According to LDA, hexagonal Ga2SbBr (P-6m2) (remark: doubtful: it includes the strain energy of another functional's geometry) has a ΔH_f of -0.15 eV/atom.

At the SevenNet-l3i5 (machine-learned potential) level, monoclinic YInAlN3 (P2_1) shows a ΔH_f of -0.95 eV/atom.

According to MACE-MPA-0 (machine-learned potential), LiZnGa2 (P2/m) has a ΔH_f of -0.16 eV/atom.

At the GGA-PBEsol level, monoclinic ordered NiSi0.25Ge0.75 (Pm) shows a ΔH_f of -0.42 eV/atom.

At the PW91 level, trigonal TaSi3C4 (P3m1) shows a ΔH_f of -0.14 eV/atom.

At the GGA-PBEsol level, InAl2B2N5 (R3m) shows a ΔH_f of -0.63 eV/atom.

At the GGA-PBE level, wolframite-type zinc tungsten oxide shows a ΔH_f of -1.93 eV/atom. Experiment gives it a formation enthalpy of -1231 kJ/mol (298 K, Kubaschewski's thermochemical tables).

At the GGA-PBE level, ZnAl6SnN8 (Pm) shows a ΔH_f of -1.01 eV/atom.